r2SCAN+rVV10 run on BiIrZr [F-43m] finished: incompressibility = 151 GPa
r2SCAN+DMFT at 600 K with a fixed double counting run on Co2Fe15Nd2 [R-3m] (remark: 4f levels left out; 4f moments left out) finished: magnetic-ion contribution to the states at the poorer edge of the DMFT gap (0 if there is no gap or a wide band sets it) = 0.00 %, mean long-time local moment on iron in dynamical mean-field theory = 1.39 Bohr magnetons
DFT (r2SCAN) run on ThNi [Cmcm] finished: ΔEf = -0.39 eV/atom
DFT (r2SCAN) run on silicon dioxide [C2/m] finished: volume = 19.8 Å³/atom [measured: volume = 19.52 Å³/atom (340 K, diffraction)]
r2SCAN+rVV10 run on tetradymite-type Sb2Te2Se [R-3m] finished: ΔEf = -0.20 eV/atom
the RPA on formation and cohesion (on r2SCAN's orbitals) run on Rh6ZrGe3P [P-6m2] finished: RPA cohesive energy = 5.68 eV/atom
r2SCAN+rVV10 run on Bi2Sr5O2 [P4/mmm] finished: mass per unit volume = 5.75 g/cm³, E_hull (compound itself excluded from the hull) = 61 meV/atom, cohesive energy Ec = 4.25 eV/atom
DFT (r2SCAN) run on Mn3Al2Ge [Cmmm], (151) surface finished: γ_surf = 1.40 J m-2
DFT (r2SCAN) run on Ga2Ta3Hf [Fmm2] finished: incompressibility = 183 GPa
DFT (r2SCAN) run on Pd7Ca3C2 [R-3m] finished: mass per unit volume = 7.47 g/cm³, E_hull (compound itself excluded from the hull) = 251 meV/atom, cohesive energy Ec = 4.48 eV/atom, density of states at the Fermi energy = 0.23 per eV per atom
r2SCAN+rVV10 run on Cu3GeTe4 [I-42m] finished: ΔEf = -0.12 eV/atom
DFT (r2SCAN) run on NiZr2P [P21/m] finished: magnetic moment per atom = 0.00 μ_B/atom
DFT (r2SCAN) run on FeSr2N2 [P-1] finished: ΔEf = -0.74 eV/atom
DFT (r2SCAN) run on (20-1)-oriented GaCo4Fe surface [C2/m] finished: γ_surf = 2.20 J m-2
diffusion Monte Carlo on cohesion (with LDA's fixed nodes, against r2SCAN) run on monazite-type CaSeO4 [P21/c] finished: diffusion Monte Carlo correction to the cohesive energy = -0.11 eV/atom
r2SCAN+rVV10 run on (001)-oriented ScAsTe surface [P4/nmm] finished: work function φ = 5.87 eV
DFT (r2SCAN) run on (012)-oriented Al3FeTc2 surface [Pmmm] finished: γ_surf = 2.06 J m-2
r2SCAN+U run on V2TiO4 [Fd-3m] finished: maximum local magnetic moment = 2.13 Bohr magnetons, μ0M = 0.00 T, magnetic energy difference ΔE = E_other − EFM (lowest-energy other order) = -210 meV per magnetic atom
PBEsol+DMFT at 600 K with U = 6.4 eV, J = 0.35 eV and a fixed double counting run on NiCrP [Pnma], u: 6.4, j: 0.35, double counting: fixed, bands: pbesol, kelvin: 600 finished: magnetic-ion contribution to the states at the poorer edge of the DMFT gap (0 if there is no gap or a wide band sets it) = 0.00 %
DFT (r2SCAN) run on cubic perovskite SrCoO3 [Pm-3m] finished: incompressibility = 157 GPa
DFT (r2SCAN) run on (01-11)-oriented Cu2OsSc3 surface [P-3m1] finished: work function φ = 3.28 eV
r2SCAN+rVV10 run on germanium ditelluride [P-3m1] finished: magnetic moment per atom = 0.00 μ_B/atom
DFT (r2SCAN) run on NbNa2H6 [P-62m] finished: ΔEf = -0.23 eV/atom
DFT (r2SCAN) run on Ir6Ca2B [Fm-3m] finished: magnetic moment per atom = 0.00 μ_B/atom